According to LDA, cubic barium boride in Pm-3m has an average volume per atom of 10.7 Å³/atom. As measured, it has a volume of 11.11 Å³/atom (diffraction).

At the rev-vdW-DF2 level, rhombohedral Ge2BiNbO6 in R3 shows an average volume per atom of 16.2 Å³/atom.